DFT results

crystal  symmetry  system  method  remark  result  experimental value
ordered Hf$_{0.5}$Ti$_{0.5}$S$_2$  P$\bar{4}$m2  pressurized to 16 GPa  DFT (PBE)  -  cell volume per atom 17 Å^3/atom  -
Tl$_2$BiSbS$_4$  C2/m  -  DFT (PBEsol)  -  lattice parameter a 14.63 Å; length of lattice vector b 4.035 Å; cell length c 6.991 Å; density 7.072 g/cc; ⟨d$_{NN}$⟩ 2.857 Å; conventional unit cell angle β 99.16 °  -
ZnGaPS  R3m  -  GW (G₀W₀@PBE)  -  calculated direct band gap 2.804 eV  -
In$_3$Cu$_5$O$_4$  C2/m  -  r2SCAN meta-GGA  doubtful: it includes the strain energy of another functional's geometry  formation energy from the elements -0.5 eV atom⁻¹  -
Cd$_4$SSe$_2$Te  P3m1  (0001)-plane biaxial strain: -1%  DFT (PBE)  -  total energy per atom referenced to zero strain 1.589 meV atom⁻¹; mean in-plane stress (negative in compression) -0.759 GPa  -
PbSnSSe  R3m  +2% biaxial strain in the (0001) plane  DFT (PBEsol)  -  total energy per atom referenced to zero strain 4.731 meV atom⁻¹; mean in-plane stress (negative in compression) 1.520 GPa  -
Co$_3$Pt$_2$Pd$_3$  P4mm  -  PET-OMat-S (machine-learned potential)  without LO-TO splitting  ω$_{max}$(Γ) 233 cm^-1  -
PbCd$_5$S$_2$Se$_4$  Cm  -  DFT-LDA  -  CBM effective mass 0.18 mₑ  -
Sn$_4$CuAu$_3$  P$\bar{3}$m1  biaxially strained by +2% in the (0001) plane, cell otherwise fixed  PW91  doubtful: it includes the strain energy of another functional's geometry  total energy per atom referenced to zero strain 7.632 meV atom⁻¹  -
TiSiC$_2$  P3m1  -  SevenNet-l3i5 (machine-learned potential)  -  single-crystal elastic constant C44 34.00 GPa; Poisson's ratio from the Hill-averaged bulk and shear moduli 0.351; longitudinal wave velocity of the polycrystalline aggregate 8.299 km s⁻¹; polycrystalline transverse sound velocity 3.978 km s⁻¹; Debye characteristic temperature from elastic data 585.7 K  -
HfSiO4  Cmmm  -  SevenNet-l3i5 (machine-learned potential)  without LO-TO splitting  ω$_{max}$(Γ) 803 cm^-1  HfSiO4 (I41/amd): highest zone-centre phonon = 1022 cm⁻¹ (powder, Raman spectroscopy)
CuSO$_4$  F$\bar{4}$3m  -  DFT-LDA  -  mean density of states in a window of roughly ±0.2 eV centred on E$_F$ 0.986 states/eV per atom; spin polarisation of the electronic states near the Fermi level -98.64 %; maximum local spin moment 0.580 μB  CuSO4 (CuSO4 type, Pnma): ordered moment = 0.8 μB (for Cu, neutron diffraction)
Li2Fe2PAs  P4mm  spins alternating (100) planes  DFT (PBE)  -  density 4.588 g/cc; ⟨d$_{NN}$⟩ 2.382 Å  -
Pb$_2$ZrGeO$_6$  Pmm2  -  MACE-MPA-0+D3(BJ) (machine-learned potential)  -  lowest optical-branch frequency at the BZ center (negative for an imaginary mode) 22.06 cm^-1  -
bcc Fe  Im-3m  -  DFT-LDA  -  cell volume per atom 10 Å^3/atom  volume = 11.73 Å³/atom (diffraction)
Al2PAs  R3m  -2% biaxial strain in the (0001) plane  DFT (PBE)  -  CBM effective mass 0.32 mₑ  -
HfWSiGe  Pmmm  -  DFT (PBE)  -  cell volume per atom 17 Å^3/atom  -
Ag$_2$PbHfS$_4$  C2/m  -  DFT (PBEsol)  -  cell volume per atom 22 Å^3/atom  -
TaW2ReSe8  Pmm2  -0.8% uniaxial strain along [001]  DFT (PBE)  -  mean density of states in a window of roughly ±0.4 eV centred on E$_F$ 0.367 states/eV per atom  -
ScGa$_3$O$_6$  Cm  -  MACE-MPA-0 (machine-learned potential)  -  lowest optical-branch frequency at the BZ center (negative for an imaginary mode) 79.01 cm^-1  -
PbCdS$_2$  Cm  -  DFT (PBEsol)  -  CBM effective mass 0.71 mₑ  -
Ga$_5$AlP$_3$As$_3$  Cm  uniaxial strain ∥ [100]: -1%  DFT (PBEsol)  -  cell volume per atom 21 Å^3/atom  -
LiSrIn$_3$P$_4$  P$\bar{4}$3m  -  MACE-MPA-0 (machine-learned potential)  without LO-TO splitting  ω$_{max}$(Γ) 321 cm^-1  -
Sc$_2$Ge$_2$Te$_5$  P$\bar{3}$m1  -  rVV10  without LO-TO splitting  ω$_{max}$(Γ) 227 cm^-1  -